We ran GGA-PBEsol on Sr2PBr [R-3m] (remark: without LO-TO splitting) and found that its maximum zone-center phonon frequency (no LO-TO splitting) is 234 cm^-1. When hexagonal close-packed osmium is calculated with r²SCAN, the near-Fermi-level density of states (DOS, window half-width ≈ 0.2 eV) is 0.573 states/eV per atom, the average band velocity magnitude at EF is 8.195 10⁵ m/s, the intraband plasma frequency ωp (isotropic average) is 8.617 eV, the Drude plasma frequency for light polarized in the basal plane is 8.078 eV, the Drude plasma energy ħω_p along the c axis is 9.605 eV and the orientation-averaged ρλ product is 5.590 10⁻¹⁶ Ω m². When GaIn2As2Sb [I-4m2] is calculated with GGA-PBEsol, the calculated density is 5.583 g/cm^3, the avg. NN distance rNN is 2.602 Å, the lattice parameter a is 4.310 Å, the c-axis length is 18.28 Å and the average nearest-neighbor distance at the 4-coordinate In site is 2.705 Å. When trigonal yttrium oxyfluoride (at 2.5 GPa) is calculated with SevenNet-0 (machine-learned potential), the mean atomic volume is 13.3 Å³/atom. Experiment gives YOF (R-3m) at ambient pressure a volume of 13.10 Å³/atom (diffraction). When SrPb [Cmcm] is calculated with LAK, the mean atomic volume is 38.8 Å³/atom. In experiments on it, the volume is 35.66 Å³/atom (diffraction). When Al2PN [R3m] is calculated with PET-OMAD-S (machine-learned potential), the mean atomic volume is 15.0 Å³/atom. We ran r²SCAN on HfSnTiN3 [I4mm] and found that its out-of-plane (c-axis) ρλ product is 72.61 10⁻¹⁶ Ω m². When Ag2AlInTe4 [I-4] is calculated with optB88-vdW, the mean atomic volume is 33.7 Å³/atom.